{"compound": "kesterite Cu2ZnGeS4", "space_group": "I-4", "method": "r²SCAN", "volume per atom [A^3/atom]": 19}
{"compound": "La2Al2Si", "space_group": "Cmcm", "method": "r²SCAN", "volume per atom [A^3/atom]": 26}
{"compound": "KCr2F6", "space_group": "P4mm", "method": "r2SCAN+U", "volume per atom [A^3/atom]": 14}
{"compound": "MgSn2F6", "space_group": "P21/c", "method": "r²SCAN", "volume per atom [A^3/atom]": 19}
{"compound": "Sc3Zr3BeP2", "space_group": "P-62m", "method": "r²SCAN", "volume per atom [A^3/atom]": 19}
{"compound": "tetragonal FeCr2O4", "method": "r2SCAN+U", "volume per atom [A^3/atom]": 11, "measured": "FeCr2O4 (Fd-3m): volume 10.50 Å³/atom (diffraction)"}
{"compound": "LiNiFe4O8", "space_group": "R3m", "method": "r2SCAN+U", "volume per atom [A^3/atom]": 10}
{"compound": "Sr2Pd2Al", "space_group": "Fdd2", "method": "r²SCAN", "volume per atom [A^3/atom]": 25, "measured": "volume 24.52 Å³/atom (293 K, diffraction)"}
{"compound": "Na5InO4", "space_group": "P2_12_12", "method": "r²SCAN", "volume per atom [A^3/atom]": 14}
{"compound": "CoRuSb4", "space_group": "C2/m", "method": "r²SCAN", "volume per atom [A^3/atom]": 21}
{"compound": "TlAl3TeO8", "space_group": "R-3m", "method": "r2SCAN+rVV10", "volume per atom [A^3/atom]": 15}
{"compound": "Pd3Bi", "space_group": "P6_3/mmc", "method": "r²SCAN", "volume per atom [A^3/atom]": 17}
{"compound": "GdAuSi", "space_group": "P-6m2", "method": "r²SCAN", "volume per atom [A^3/atom]": 21}
{"compound": "Rb3MnO4", "space_group": "P2_1/m", "method": "r2SCAN+U", "volume per atom [A^3/atom]": 21}
{"compound": "skutterudite RhSb3", "method": "GGA-PBE", "volume per atom [A^3/atom]": 26, "measured": "volume 24.59 Å³/atom (diffraction)"}
{"compound": "K6AsI3", "space_group": "R3", "method": "GGA-PBE", "volume per atom [A^3/atom]": 53}